| Crystal | Space group | System | experiment | Method | Remark | Result |
|---|---|---|---|---|---|---|
| rhombohedral ZrTaCN (11-20) | R3m, #160 | 9.6 Å thick layer | - | DFT (PBE) | - | WF 3.31 eV |
| ilmenite-type magnesium metagermanate | R-3, #148 | - | MgGeO3 (Pbca): optical gap 5.68 eV (polycrystal, 295 K, diffuse reflectance) | PBE0 | - | theoretical band gap 6.57 eV |
| cubic BeCo | Pm-3m, #221 | Fe_Be, 1 in every 16 substituted | - | DFT (PBE) | doubtful | energy of substitution 0.75 eV |
| trigonal Sn2Si3C4Ge (11-20) | P3m1, #156 | 6.9 Å thick layer | - | DFT (PBE) | - | ionization potential 4.39 eV |